First-principles data

1. B2 VRu [Pm-3m]: HSE12 volume per atom 13 Å3/atom; vs experimental value: volume 13.37 Å³/atom (diffraction)
2. copper tin carbide Cu2SnC2 [Imm2]: r²SCAN+rVV10 volume per atom 14 Å3/atom
3. zinc-blende beryllium selenide [F-43m], biaxial ε_∥ = -3%, (111) plane: PET-OMat-S+D3(BJ) (machine-learned potential) volume per atom 16 Å3/atom
4. ordered Cu2Al0.5In0.5S3 [Cm], +2% uniaxial deformation along [001]: r2SCAN volume per atom 19 Å3/atom
5. Mg3N3P [P6_3/mmc], at a pressure of 6 GPa: r2SCAN volume per atom 12 Å3/atom
6. titanium tin sulfide Ti4SnS10 [C2/m], biaxial ε_∥ = +3.6%, (001) plane: PET-MAD-S 1.6+D3(BJ) (machine-learned potential) volume per atom 21 Å3/atom
7. Cr4AgZnSe8 [F-43m]: r2SCAN volume per atom 21 Å3/atom
8. Fe-Co-Pd-Ni compound FeCoPd4Ni5 [Cm], biaxial ε_∥ = -3%, (001) plane: r2SCAN volume per atom 12 Å3/atom
9. CdCrIO6 [P-31c], ferromagnetic (0001) planes stacked antiferromagnetically: PBEsol volume per atom 12 Å3/atom
10. B3In4P7 [Imm2], at a pressure of 3 GPa: PBEsol volume per atom 18 Å3/atom
11. Sc3In3TiSe8 [R-3m]: PBEsol volume per atom 24 Å3/atom
12. In3AlGa2P3Sb3 [P31m]: PET-MAD-S 1.6 (machine-learned potential) volume per atom 27 Å3/atom
13. L12 FeNi3 [Pm-3m], biaxial ε_∥ = +3%, (111) plane: MACE-MPA-0 (machine-learned potential) volume per atom 12 Å3/atom; vs experimental value: unstrained FeNi3 (Pm-3m): volume 11.14 Å³/atom (diffraction)
14. scandium tin telluride Sc5SnTe4 [I4/m]: r2SCAN volume per atom 26 Å3/atom
15. Al5As4In2Sb3 [R3m], +1.5% uniaxial deformation along [0001]: PET-OMat-S (machine-learned potential) volume per atom 28 Å3/atom
16. At2Mg [P-3m1]: r²SCAN+D3(BJ) volume per atom 37 Å3/atom